Computed values

OFR2 run on orthorhombic WRuCoNi in Pmmm, +2% equibiaxial strain in (001) finished: net magnetic moment μ = 0.22 μB/atom
PET-OMat-S (machine-learned potential) run on MgZnS2 in I-42d finished: cell volume per atom = 21.6 Å³ per atom
MACE-MPA-0 (machine-learned potential) run on orthorhombic Ca3GeO in Imma finished: cell volume per atom = 21.7 Å³ per atom; vs experiment: Ca3GeO (Pm-3m): volume 21.14 Å³/atom (diffraction)
PET-MAD-S 1.6 (machine-learned potential) run on rhombohedral Al5AsSb4 in R3m finished: cell volume per atom = 28.2 Å³ per atom
DFT-r2SCAN run on hexagonal KAuBr2 in P63/mmc, constrained to the KAuCl2 lattice (remark: without LO-TO splitting) finished: highest phonon wavenumber at q = 0 (without LO–TO splitting) = 276 cm^-1
DFT (LDA) run on AgAlGeS4 in I-4 (remark: without LO-TO splitting) finished: highest phonon wavenumber at q = 0 (without LO–TO splitting) = 446 cm^-1
DFT-HSE06 run on orthorhombic Ba4SiGeO8 in Pmn21 finished: formation energy = -2.82 eV per atom
DFT-HSE06 run on Mg3V2O8 in Cmce, +1% biaxial strain in the (001) plane, other dimensions held finished: computed band gap = 5.06 eV; vs experiment: unstrained Mg3V2O8 (Cmce): optical gap 3.85 eV (fundamental absorption boundary, optical absorption)
DFT-r2SCAN run on trigonal MgHg2Zn3S6 in P3m1, under 2 GPa finished: cell volume per atom = 21.5 Å³ per atom
DFT-HSE06 run on tetragonal SnAuAgIn in I-4m2 finished: minimum optical phonon frequency ω_min at the Γ point (imaginary modes negative) = 43.16 cm^-1
DFT-r2SCAN run on triclinic CsTlCu2Br3Cl in P1, (001) in-plane biaxial strain of +2.4%, no out-of-plane cell relaxation finished: E_strained − E_unstrained = 2.920 meV/atom, average in-plane normal stress (+ tensile, − compressive) = 0.525 GPa
PET-OMAD-S (machine-learned potential) run on orthorhombic AlIn3AsSb3 in Pmm2 (remark: without LO-TO splitting) finished: highest phonon wavenumber at q = 0 (without LO–TO splitting) = 310 cm^-1
DFT-HSE06 run on orthorhombic K3Na6As2P in Immm, +3% equibiaxial strain in (010) finished: computed band gap = 1.09 eV
DFT-PBEsol run on monoclinic MgSn2 in C2/c finished: density = 5.927 g/cm3, mean nearest-neighbor separation = 3.106 Å, cell length a = 9.364 Å, unit-cell parameter b = 5.851 Å, c-axis lattice parameter = 7.052 Å, β (conventional cell) = 130.6 degrees
DFT-PBEsol run on SrTiF5 in C2/c finished: cell volume per atom = 16.3 Å³ per atom
DFT-PBEsol run on trigonal Hf2Nb2CN3 in P-3m1 finished: elastic stiffness constant C33 = 588.8 GPa, elastic stiffness constant C44 = 132.8 GPa, Hill-averaged Poisson ratio = 0.264, polycrystalline P-wave velocity = 6.768 km/s, polycrystalline transverse sound velocity = 3.832 km/s, Debye temperature derived from elastic moduli = 568.6 K
HLE16 run on orthorhombic magnesium orthogermanate (Mg2GeO4) in Imma, under 16 GPa finished: computed direct band gap = 4.255 eV; vs experiment: Mg2GeO4 (spinel, Fd-3m): optical gap 5.1 eV (film, spectroscopic ellipsometry)
DFT-r2SCAN run on orthorhombic CsRb3Sb2F10 in Amm2 finished: computed band gap = 5.33 eV
DFT (LDA) run on B19 TiAu martensite, +0.5% equibiaxial strain in (001) finished: electronic DOS in a window of about ±0.2 eV centered on the Fermi energy = 1.226 states/eV per atom, average Fermi velocity = 2.626 10⁵ m/s, spin polarization near EF = 3.16 %, highest spin moment of any atom = 0.369 Bohr magnetons; vs experiment: TiAu (Pmma): ordered moment 0.15 μB (for Ti, at 2 K, by neutron diffraction, on a polycrystal)
PBE0 run on tetragonal Cd2GeSiAs4 in I-4 finished: computed band gap = 1.53 eV
LAK run on cubic MgZnTl2F6 in Fm-3m (remark: doubtful: it includes the strain energy of another functional's geometry) finished: formation energy = -2.88 eV per atom
optB88-vdW run on hexagonal CaCdAsH in P63mc, uniaxially strained by +1% along [11-20] finished: cell volume per atom = 20.8 Å³ per atom
DFT-PBEsol run on tetragonal Rb2Cd2F4BrCl in I4mm, under 0.5 GPa finished: minimum optical phonon frequency ω_min at the Γ point (imaginary modes negative) = 56.23 cm^-1, mean clamped-ion dielectric constant = 2.641, n∞ (orientational average) = 1.625, birefringence Δn (ne − no) = 0.060
DFT-PBEsol run on monoclinic Na2LuScSeS3 in Pm (remark: doubtful) finished: electron effective mass m* = 0.60 mₑ
PET-MAD-S 1.6 (machine-learned potential) run on C40 CrSi2 in P6222, -1% biaxial strain in the (0001) plane (remark: without LO-TO splitting) finished: highest phonon wavenumber at q = 0 (without LO–TO splitting) = 473 cm^-1; vs experiment: unstrained CrSi2 (P6422): highest zone-centre phonon 456 cm⁻¹ (single crystal, 295 K, circularly polarised Raman)
DFT-PBEsol run on tetragonal ZrNi2Si2 in I4/mmm, -2.25% equibiaxial strain in (110) finished: computed band gap = 0.00 eV
DFT-HSE06 run on Ba2Cu2CoO2S2 in I4/mmm, at 12 GPa finished: computed band gap = 0.00 eV
r2SCAN+D4 run on tetragonal MgZnSSe in P-4m2, (001) in-plane biaxial strain of +3%, no out-of-plane cell relaxation finished: static εr = 8.4
HSE06+BSE run on rhombohedral Y2LuAlO6 in R-3, (10-10) in-plane biaxial strain of +2%, no out-of-plane cell relaxation finished: index of refraction n at a wavelength of 589 nm accounting for electron-hole attraction = 2.077
DD-r2SCANH run on monoclinic CdN6 in C2, uniaxially strained by +2.4% along [100] finished: computed direct band gap = 4.985 eV
HISS run on tetragonal Cu2AlBS4 in I-4, +0.8% equibiaxial strain in (001) finished: computed band gap = 3.45 eV
MS2 run on orthorhombic In2Al2N3As in Cmm2, under 3 GPa finished: cell volume per atom = 15.0 Å³ per atom